Computed values

Q: What does DFT (r2SCAN) give for Na2TeO4 (space group Pbcn)?
A: The calculated Eg is 2.78 eV.

Q: What does hybrid DFT (HSE06) give for Cu2In2SeS3 (space group C2)?
A: The magnetic moment per atom is 0.00 μ_B/atom.

Q: What does HSE06, as a correction to r²SCAN give for ilmenite-type LiAsO3(0001) surface?
A: The HSE06 electron affinity is 1.58 eV and the HSE06 ionization potential of the most stable surface is 7.59 eV.

Task: estimate the r²SCAN+rVV10 result for Pr2SeS2 (space group P-3m1) (remark: 4f moments left out).
Answer: magnetic moment per atom 0.00 μ_B/atom

Task: estimate the r²SCAN+rVV10 result for Tl4SnI6 (space group P4/mnc).
Answer: average volume per atom 38.3 A^3/atom

Q: What does DFT (r2SCAN) give for Mo3Ni (space group Pm-3n) (NSP calculation)?
A: The ΔEf is 0.07 eV per atom.

Task: estimate the r²SCAN with the RPA's correction result for a neutral Pt vacancy in KPt5 (space group P6/mmm).
Answer: RPA-corrected platinum vacancy formation energy 1.03 eV

Q: What does DFT (r2SCAN) give for WC-type ZrSe?
A: The Wulff shape elongation is 1, the flatness of the Wulff polyhedron is 1, the relative area of the most exposed facet family in the Wulff construction is 49 %, the mean specific surface energy of the Wulff polyhedron is 1.46 J/m2, the formation energy of a 5-nanometer particle is -1.324 eV per atom and the equilibrium morphology sphericity is 0.96.

Q: What does r²SCAN+rVV10 give for VCoP (space group Pnma)?
A: The ΔEf is -0.86 eV per atom.

Q: What does DFT (r2SCAN) give for Na23Ba6Ag (space group Fm-3m)?
A: The average volume per atom is 42.9 A^3/atom.

Q: What does DFT (r2SCAN) give for Pb7In16SnO40 (space group Fmm2)?
A: The ρ_calc is 7.06 g/cm³, the signed distance to the hull of all other phases (positive above) is 46 meV/atom and the cohesive energy is 4.22 eV per atom.

Task: estimate the DFT (r2SCAN) result for CePd2In (space group P63/mmc).
Answer: ρ_calc 9.03 g/cm³, signed distance to the hull of all other phases (positive above) 3 meV/atom, cohesive energy 4.45 eV per atom and total DOS at the Fermi energy 0.72 per eV per atom

Task: estimate the HSE06+D3 result for In2AlAsSe3 (space group Cm).
Answer: magnetic moment per atom 0.00 μ_B/atom

Q: What does r²SCAN+rVV10 give for Y4Ga2N (space group I4/mmm)?
A: The shear modulus G is 42 GPa and the elastic modulus is 108 GPa.

Q: What does RPBE give for the (20-1) surface of Ga2Ti7O6 (space group C2/m)?
A: The adsorption energy of atomic oxygen at the GGA-RPBE level is -1.95 eV.

Q: What does DFT-PBEsol give for V3MoC (space group C2/m)?
A: The bulk modulus K is 239 GPa.

Task: estimate the DFT (r2SCAN) result for the (11-1) surface of Y2O2(O2) (space group C2/m).
Answer: energy of adsorption of H2O at a metal or metalloid ion site -0.91 eV, energy of adsorption of NH3 at a metal or metalloid ion site -0.84 eV and cation-site adsorption energy of H2O relative to that of NH3 -0.07 eV

Task: estimate the DFT (r2SCAN) result for Mg40CdZn7N32(010) surface (space group Imm2).
Answer: ionization potential (IP) 3.46 eV

Task: estimate the DFT (r2SCAN) result for the chlorine interstitial in MgRu2O6 (space group P4_2/mnm) (remark: may include the filling of a band).
Answer: Cl binding energy (one added atom) -4.43 eV

Q: What does DFT (r2SCAN) give for CaFe4Al8 (space group I4/mmm)?
A: The mean energy for a set of vacant lattice sites is 1.87 eV.

Task: estimate the DFT (r2SCAN) result for columbite-type ZnV2O6.
Answer: average volume per atom 10.0 A^3/atom
In the lab, ZnV2O6 (C2) shows a volume of 11.07 Å³/atom (diffraction).

Task: estimate the RPBE result for the (151) surface of CaGd2Ni2Sn7 (space group Cmmm).
Answer: adsorption energy of atomic hydrogen at the GGA-RPBE level -0.07 eV

Task: estimate the DFT (r2SCAN) result for SrNi3Sb2 (space group C2/m).
Answer: shear modulus G 42 GPa and elastic modulus 110 GPa

Q: What does DFT (r2SCAN) give for Ti4V2Ge5 (space group Ibam)?
A: The bulk modulus K is 154 GPa.

Q: What does HSE06+D3 give for AlGeTe3 (space group P-31m)?
A: The average volume per atom is 27.7 A^3/atom.

Q: What does the study of a defect (r²SCAN+rVV10, against HSE06's band edges) give for the calcium interstitial in K3DyAs2S8 (space group C2/c)?
A: The energy of formation of the defect with the Fermi energy at the gap centre, in the growth limit that favours it is 2.39 eV and the formation energy of the interstitial with the Fermi level at midgap, referenced to the pure element is -2.55 eV.

Task: estimate the DFT (r2SCAN) result for Y2ScS3(10-12) surface (space group P-3m1).
Answer: surface energy γ 0.61 J/m2

Task: estimate the DFT (r2SCAN) result for a dilute Au impurity in AuAl31 (space group Pm-3m).
Answer: dopant solution energy -0.47 eV, dissolution energy per dopant atom at saturation 0.98 eV, solute misfit volume ΔV 0.5 Å3 and vacancy–solute binding energy Eb 0.20 eV

Task: estimate the hybrid DFT (HSE06) result for CdGaSbTe (space group I2_12_12_1).
Answer: calculated Eg 0.98 eV

Task: estimate the r²SCAN+rVV10 result for AlGePo (space group P-3m1).
Answer: ΔEf -0.15 eV per atom

Q: What does HSE06, as a correction to r²SCAN+rVV10 give for Cu2ZnSiTe2Se2(111) surface (space group P1) (remark: from the mean of two faces 0.5 eV apart; a learned potential puts a cut that couldn't be used 0.12 J/m² lower)?
A: The HSE06 ionization potential of the most stable surface is 5.98 eV and the HSE06 electron affinity is 4.08 eV.

Task: estimate the r²SCAN+rVV10 result for Ni8Zn (space group I4/mmm).
Answer: ρ_calc 9.32 g/cm³, signed distance to the hull of all other phases (positive above) 22 meV/atom, cohesive energy 4.59 eV per atom and total DOS at the Fermi energy 1.09 per eV per atom